Within r²SCAN+rVV10, rock-salt lead polonide (remark: without spin-orbit coupling) is found to have a calculated E$_g$ of 0.57 eV. Within HSE06 hybrid DFT, bcc sulfur(VI) fluoride is found to have a calculated E$_g$ of 8.58 eV. Within r²SCANh, Mg$_2$ZrO$_4$ (C2/m, #12) is found to have a calculated E$_g$ of 5.36 eV. Within r2SCAN meta-GGA, Fe7Pt6 (R-3m) is found to have a calculated E$_g$ of 0.00 eV. Within an optimally tuned hybrid with spin-orbit coupling, HgIn2O4 (Fd-3m) is found to have a calculated E$_g$ of 1.75 eV. CaAg$_2$O$_4$ (I4$_1$/a, #88) was studied in evGW0, where its calculated E$_g$ equals 2.62 eV. Within DD-RSH-CAM with spin-orbit coupling, Ba$_4$OF$_6$ (P4$_2$/nmc, #137) is found to have a calculated E$_g$ of 7.61 eV. Within HSE06 hybrid DFT, Ruddlesden-Popper K$_3$Zn$_2$F$_7$ is found to have a calculated E$_g$ of 6.63 eV. Within HSE06 hybrid DFT, Ba$_3$TaSb$_3$O (Pnma, #62) is found to have a calculated E$_g$ of 1.28 eV. Within r²SCAN+rVV10, HgIn$_2$Se$_3$ (C2/m, #12) is found to have a calculated E$_g$ of 1.49 eV. As measured, Ga2Te3 (defect zincblende, F-43m) has a band gap of 1.35 eV. Within G0W0 with spin-orbit coupling, Ga$_2$Te$_3$ (gallium sesquitelluride) (Imm2, #44) is found to have a calculated E$_g$ of 1.24 eV. Within G0W0 with spin-orbit coupling, ZnGeAsP (I2$_1$2$_1$2$_1$, #24) is found to have a calculated E$_g$ of 1.63 eV. Within r²SCAN+rVV10, CaBi4S7 (Cm) is found to have a calculated E$_g$ of 1.37 eV. Experiment gives CdGeP2 (I-42d) a band gap of 1.8 eV (0 K). Within HSE06 hybrid DFT, cadmium germanium diphosphide chalcopyrite is found to have a calculated E$_g$ of 1.67 eV. BiFeO$_4$ (I4$_1$md, #109) was studied in r²SCAN+U, where its calculated E$_g$ equals 0.21 eV. Tb$_2$ZrSe$_5$ (Pnma, #62) was studied in r2SCAN meta-GGA (remark: 4f levels left out), where its calculated E$_g$ equals 1.18 eV. Within r²SCAN+rVV10, Mg$_2$CdSeS$_2$ (Cmc2$_1$, #36) is found to have a calculated E$_g$ of 2.93 eV. CsNbN2 (Fd-3m) was studied in G0W0 with spin-orbit coupling, where its calculated E$_g$ equals 2.67 eV. Measurements on Ag2BiO3 (Pnn2) find a band gap of 1.25 eV (orthorhombic Pnn2, ceramic, spectroscopic ellipsometry). Within HSE06 hybrid DFT, Ag$_2$BiO$_3$ (Pnn2, #34) is found to have a calculated E$_g$ of 1.79 eV. Sr$_2$Sn (Pnma, #62) was studied in TASK, where its calculated E$_g$ equals 1.06 eV. Within HSE06 hybrid DFT, Mg$_2$AsN$_3$ (Cmc2$_1$, #36) is found to have a calculated E$_g$ of 4.14 eV. Measurements on Tl3VS4 (I-43m) find an optical gap of 1.8 eV (optical transmittance edge). Within DD-RSH-CAM with spin-orbit coupling, Tl$_3$VS$_4$ (thallium vanadium sulfide) (I$\bar{4}$3m, #217) is found to have a calculated E$_g$ of 2.91 eV. BaZnO2 (P3121) was studied in HSEsol, where its calculated E$_g$ equals 4.00 eV. Within HSE06 hybrid DFT, Sr4Ga2O7 (P21/c) is found to have a calculated E$_g$ of 4.79 eV.